Formula	Space group	System	Method	Remark	Result	measured
TiF2	Fm-3m	-	r2SCAN	-	volume 11.3 Å³ per atom	volume = 11.42 Å³/atom (diffraction)
Ni₃Cd₄	C2/m	-	PET-OMat-S (machine-learned potential)	without LO-TO splitting	highest zone-center phonon frequency 228 cm⁻¹	-
ordered Al₀.₆₂₅In₀.₃₇₅P₀.₂₅As₀.₂₅Sb₀.₅	Cm	+1.6% (010) biaxial strain	PET-OMAD-S (machine-learned potential)	-	volume 27.5 Å³ per atom	-
PbO₂	-	two-dimensional crystal	PBE	-	computed smallest direct gap 1.604 eV	-